Within r²SCAN, Ga2HgSn [Cm] is found to have an atomic volume of 22.5 Å^3/atom.
Within GGA-PBE, Na2 O5 Si2 [P4/mmm] (-0.5% biaxial strain in the (100) plane) is found to have an atomic volume of 9.9 Å^3/atom. In experiments on unstrained Na2 O5 Si2 (P21/c), the volume is 13.09 Å³/atom (diffraction).
Within EAM (force field), Al2 Cu1 [P-3m1] (remark: doubtful: it relaxed to a cell whose proportions differ from the given one's by over 8%) is found to have an atomic volume of 15.2 Å^3/atom. As measured, Al2 Cu1 (I4/mcm) has a volume of 14.96 Å³/atom (diffraction).
Within GGA-PBE, Zintl phase NaTl is found to have an atomic volume of 28.4 Å^3/atom. As measured, it has a volume of 26.19 Å³/atom (diffraction).
Pb2TiSnO6 [I4/m] was studied in SevenNet-0 (machine-learned potential), where its atomic volume equals 13.2 Å^3/atom.
Within PBE+U, NaBaFeO3 [Cmce] is found to have an atomic volume of 17.8 Å^3/atom.
Ga3 In1 P4 [R3m] (-1.2% uniaxial strain along [1-100]) was studied in LDA, where its atomic volume equals 20.8 Å^3/atom.
F2 Lu1 N2 Sb1 [P-4m2] was studied in PBE+rVV10L, where its atomic volume equals 12.7 Å^3/atom.
Hg4 Se1 Te3 [R3m] was studied in AM05, where its atomic volume equals 33.6 Å^3/atom.
Within PET-OMat-S (machine-learned potential), B4 Fe2 W1 [Immm] is found to have an atomic volume of 8.3 Å^3/atom.
CuScTe2 [R-3m] was studied in PET-MAD-S 1.6 (machine-learned potential), where its atomic volume equals 24.4 Å^3/atom.
Al6 Co1 Cu4 Ru1 [P2/m] (at 6 GPa) was studied in MACE-MPA-0 (machine-learned potential), where its atomic volume equals 13.2 Å^3/atom.